{"formula": "Ga3AsSb2", "sg": "P3m1", "case": "neutral O interstitial, under +3% of biaxial strain in the (0001) plane ({111} on the underlying cubic axes), 24-atom cell", "xc": "DFT (LDA)", "remark": "doubtful", "mean density of states in a window of roughly ±0.4 eV centred on EF [states/eV per atom]": 0.055}
{"formula": "alpha-beryllium iodide", "case": "B replacing Be (B_Be), x_B = 10%", "xc": "PBEsol+D3(BJ)", "remark": "doubtful", "M_tot per cell [Bohr magnetons]": 1}
{"formula": "HfZrVTe6", "sg": "Cm", "case": "sheet, 2 layers", "xc": "PBE+D3(BJ)", "WF [eV]": 4.87}
{"formula": "copper", "sg": "Fm-3m, cubic", "case": "neutral vacancy (V_Cu), pure-element reservoirs, 27-atom supercell", "xc": "DFT-PBEsol", "formation enthalpy [eV]": 1.15, "experiment": "Cu (Fm-3m): vacancy formation energy = 1.28 eV (monovacancy)"}
{"formula": "ilmenite-type nickel titanate", "xc": "rigid-ion Morse (force field)", "volume per atom [Å^3/atom]": 10.4, "experiment": "volume = 10.11 Å³/atom (diffraction)"}
{"formula": "Mg2GeSiN4", "sg": "Pc, monoclinic", "xc": "DFT-PBEsol", "E_f [eV atom⁻¹]": -1.01}
{"formula": "In3NPAs", "sg": "P3m1", "case": "(11-20) surface, 4.0 Å film", "xc": "DFT-PBEsol", "VBM depth below vacuum [eV]": 5.36}
{"formula": "RuNiSi", "sg": "Pm", "case": "neutral Si vacancy (site 2 of 4), 24-atom cell", "xc": "DFT-PBEsol", "mean density of states in a window of roughly ±0.4 eV centred on EF [states/eV per atom]": 0.820}